Compound	Space group	System	Functional	Computed band gap [eV]	lab value
ReO3-type tungsten(VI) oxide	-	ε_biax = +1% in the (001) plane	GW (G0W0 from PBE)	0.98	unstrained WO3 (P21/c): band gap = 2.75 eV
Hf3SiSe8	C2/m	-	PBEsol	0.00	-
BiLiO2	P4mm	ε_biax = +4.5% in the (100) plane	PBE+D3(BJ)	1.40	-
AlLa2O6Y	P3m1	-	AM05	2.80	-
HfMoN2	P-3m1	ε_biax = -1.6% in the (10-10) plane	r2SCAN	0.00	-
NaSr2SiBr	P4mm	-	HSEsol	0.00	-
HfLi2MoO6	C2	ε_biax = -0.8% in the (010) plane	PW91	2.58	-
In4B4As3Bi5	Pmm2	on the lattice of In4B4As3Sb5	r2SCAN	0.00	-
S5SeSn3	P3m1	-	rSCAN	1.07	-
cubic indium(III) phosphide	F-43m	uniaxial strain ∥ [111]: -2%	PBEsol	0.51	unstrained InP (zincblende, F-43m): band gap = 1.34 eV (300 K, direct)
Sc3AlN4	Cmmm	-	PBEsol	0.20	-
copper aluminum telluride	P3m1	-	PBE0	0.51	CuAlTe2 (I-42d): band gap = 2.06 eV